Simulation summary

As measured, Fe3Pt (Pm-3m) has an ordered moment of 2.7 μB (for Fe). At the GGA-PBEsol level, L12-ordered Fe₃Pt shows an electronic density of states near the Fermi level (within about 0.4 eV) of 1.206 states/eV per atom, a spin polarization around the Fermi energy of -27.56 % and a maximum atom-resolved spin moment of 2.522 Bohr magnetons. At the GGA-PBE level, the (010) surface of ordered In₀.₅Al₀.₂₅Ga₀.₂₅P (No. 8) (d_slab = 10.1 Å) shows an electron affinity (EA) of 4.22 eV. At the PBE+D3(BJ) level, lead replacing bismuth (site 3 of 5) in Bi₅SbSe₆ (No. 156) (substitution level 1/15) (remark: doubtful) shows a net spin magnetization integrated over the cell of 0.489 Bohr magnetons and a maximum atom-resolved spin moment of 0.034 Bohr magnetons. According to DFT-LDA, the (001) surface of Co5Ni (P2/m) (18.0 Å film) has an electron work function of 5.17 eV. At the r²SCAN level, a neutral vacant selenium site (next to 1 Al and 3 Ni) in AlLiNi₄Se₈ (No. 119) (28-site supercell, all Δμ = 0 relative to the elemental phases) shows an E_f of 1.54 eV. At the GGA-PBE level, the (001) surface of baddeleyite-type TiO2 (P21/c) (5.0 Å film) shows an average nearest-neighbor distance ⟨dNN⟩ of 1.817 angstrom, a slab thickness between the outermost nuclei of 4.217 angstrom and a min. internuclear distance of 1.784 angstrom. According to AM05, a (001) film of PtCu2Al2 (about 13 Å thick ({110} on the underlying tetragonal axes), with Ni for the outermost Cu) has an electron work function of 3.91 eV. At the GGA-PBE level, bismuth replacing hafnium in GeHfMg₂O₆ (No. 146) (substitution level 1/4) shows a theoretical widest DOS gap near the Fermi level EF of 2.244 eV and a theoretical HOMO-LUMO gap of 0.158 eV.